DFT results

Crystal & Space group & Case & Functional & Remark & Result & measured \\
\hline
potassium copper sulfide (KCu$_{3}$S$_{2}$) & P$\bar{3}$m1, no. 164 & - & DFT-PBEsol & - & long-wavelength refractive index n$_{∞}$ averaged over polarisation directions 2.442 & - \\
Mg$_{3}$Hf$_{2}$TiIr$_{3}$Al$_{3}$ & Imm2, no. 44 & - & DFT (r2SCAN) & - & enthalpy of formation -0.71 eV per atom & - \\
Sc$_{4}$Au$_{3}$Cd intermetallic & R$\bar{3}$m, no. 166 & at a pressure of 3 GPa & vdW-DF3-opt2 & - & average volume per atom 19.1 Å^3/atom & - \\
VFePtPd & I-4m2 & - & DFT-PBEsol & doubtful & average volume per atom 13.4 Å^3/atom & - \\
YSc3Al4Sn4 & Cm & - & DFT (r2SCAN) & - & D(E) averaged from about 0.4 eV below to about 0.4 eV above E$_{F}$ 0.381 states/eV per atom & - \\
Be$_{2}$Ge$_{2}$BiSb$_{3}$ & C2, no. 5 & lattice fixed to that of Be$_{2}$Si$_{2}$BiSb$_{3}$ & hybrid DFT (HSE06) & - & theoretical minimum direct band gap 0.798 eV & - \\
MgHg$_{3}$SSe$_{2}$Te & Cm, no. 8 & biaxially strained by +1.2% in the (100) plane & DFT (r2SCAN) & - & theoretical minimum direct band gap 0.291 eV & - \\
RbK2P & Fm-3m & - & DFT-PBEsol & - & enthalpy of formation -0.17 eV per atom & - \\
CuGa$_{3}$As$_{2}$Se$_{2}$ & P$\bar{4}$m2, no. 115 & at a pressure of 4.5 GPa & DFT (r2SCAN) & without LO-TO splitting & highest phonon wavenumber at q = 0 (without LO–TO splitting) 294 1/cm & - \\
Mg$_{2}$SSe & P$\bar{4}$m2, no. 115 & +2.4% strain along the [001] axis, no transverse cell relaxation & DFT (r2SCAN) & - & ΔE vs. the undeformed cell 2.899 meV/atom; uniaxial stress σ (positive in tension) 1.635 GPa & - \\
calcium magnesium selenide (CaMg$_{2}$Se$_{3}$) & P$\bar{3}$m1, no. 164 & - & AK13 & - & m$_{h}$* (harmonic average over directions) 0.604 m_e & - \\
cadmium diarsenide (CdAs$_{2}$) & I4$_{1}$22, no. 98 & - & AM05 & - & average volume per atom 24.8 Å^3/atom & - \\
BaMgLi$_{2}$V$_{2}$O$_{8}$ & P$\bar{3}$, no. 147 & - & PET-OMAD-S (machine-learned potential) & - & C$_{44}$ 42.22 GPa; ν (Hill average) 0.272; isotropic aggregate V$_{P}$ 5.885 km/s; shear sound speed (polycrystalline) 3.295 km/s; θ$_{D}$ from the mean sound velocity 476.6 K & - \\
calcium yttrium lithium sulfide (CaYLiS$_{3}$) & C2/m, no. 12 & - & DFT (r2SCAN) & without LO-TO splitting & highest phonon wavenumber at q = 0 (without LO–TO splitting) 413 1/cm & - \\
3R-WS2 & R3m & - & r2SCAN+rVV10 & - & average volume per atom 18.1 Å^3/atom & volume 17.74 Å³/atom (diffraction) \\
MgLu$_{2}$Zn intermetallic & P4/mmm, no. 123 & - & DFT-PBEsol & - & C$_{13}$ 49.33 GPa; C$_{33}$ 56.68 GPa; C$_{44}$ 54.57 GPa; isotropically averaged Drude plasma energy 3.554 eV; Drude plasma frequency for light polarized in the basal plane 3.227 eV; c-axis Drude plasma frequency 4.131 eV & - \\
sodium silver scandium chloride (Na$_{2}$AgScCl$_{6}$) & R$\bar{3}$, no. 148 & - & DFT (r2SCAN) & - & average high-frequency dielectric constant 3.140; long-wavelength refractive index n$_{∞}$ averaged over polarisation directions 1.772; birefringence Δn (n$_{e}$ − n$_{o}$) 0.028 & - \\
PdNi$_{2}$AgCu$_{2}$ intermetallic & Cmmm, no. 65 & - & DFT-PBEsol & - & K$_{0}$ 135 GPa & - \\
Ga7AlN5As3 & P3m1 & -4.5% biaxial strain in the (0001) plane, other dimensions held & DFT (r2SCAN) & without LO-TO splitting & highest phonon wavenumber at q = 0 (without LO–TO splitting) 664 1/cm & - \\
LaBiO$_{2}$Se & P2$_{1}$/m, no. 11 & - & LDA (VWN) & - & theoretical E$_{g}$ 2.15 eV & - \\
ZrTaSi & P4/nmm & - & TM & doubtful & D(E) averaged from about 0.2 eV below to about 0.2 eV above E$_{F}$ 0.388 states/eV per atom & - \\
CaTlInBrCl$_{3}$ & Cm, no. 8 & - & DFT (r2SCAN) & - & average high-frequency dielectric constant 3.487; long-wavelength refractive index n$_{∞}$ averaged over polarisation directions 1.867 & - \\
Y2Ag & I4/mcm & - & DFT (r2SCAN) & - & average volume per atom 27.7 Å^3/atom & - \\
Hg4Se2STe & Amm2 & - & DFT (r2SCAN) & - & highest Γ-point phonon frequency of the simulation cell 228.3 1/cm; mixing energy relative to Hg$_{4}$S$_{3}$Te and Hg$_{4}$Se$_{3}$Te in the Amm2 structure 4.501 meV/atom & - \\
zirconium vanadium oxide (ZrV$_{5}$O$_{3}$) & P31m, no. 157 & lattice fixed to that of ZrAg$_{5}$O$_{3}$ & PET-OMat-S (machine-learned potential) & without LO-TO splitting & highest phonon wavenumber at q = 0 (without LO–TO splitting) 342 1/cm & - \\
YAuOS & Cmme, no. 67 & - & MACE-MPA-0+D3(BJ) (machine-learned potential) & without LO-TO splitting & highest phonon wavenumber at q = 0 (without LO–TO splitting) 470 1/cm & - \\
Y$_{2}$H$_{2}$SeS$_{3}$ & Pm, no. 6 & - & PET-OMat-S+D3(BJ) (machine-learned potential) & - & average volume per atom 21.4 Å^3/atom & - \\
FeSi & Pm-3m & +1% biaxial strain in the (110) plane & TM & doubtful: the average over energy may be far from the value at the Fermi level itself, and can even change the other way & D(E) averaged from about 0.2 eV below to about 0.2 eV above E$_{F}$ 0.287 states/eV per atom & - \\
Ag$_{2}$Sb$_{2}$SeS$_{5}$ & Cm, no. 8 & - & MACE-MPA-0 (machine-learned potential) & - & average volume per atom 22.9 Å^3/atom & - \\
Sc$_{4}$Se$_{5}$S & Fdd2, no. 43 & - & DFT (r2SCAN) & doubtful & average high-frequency dielectric constant 8.220; long-wavelength refractive index n$_{∞}$ averaged over polarisation directions 2.867 & - \\
TaSn3Se8 & P2/m & - & r2SCAN+D3(BJ) & - & average volume per atom 25.7 Å^3/atom & - \\
aluminum tungsten oxide (Al$_{6}$WO$_{12}$) & R$\bar{3}$, no. 148 & - & DFT (LDA) & - & average high-frequency dielectric constant 4.306; long-wavelength refractive index n$_{∞}$ averaged over polarisation directions 2.075; birefringence Δn (n$_{e}$ − n$_{o}$) -0.041 & - \\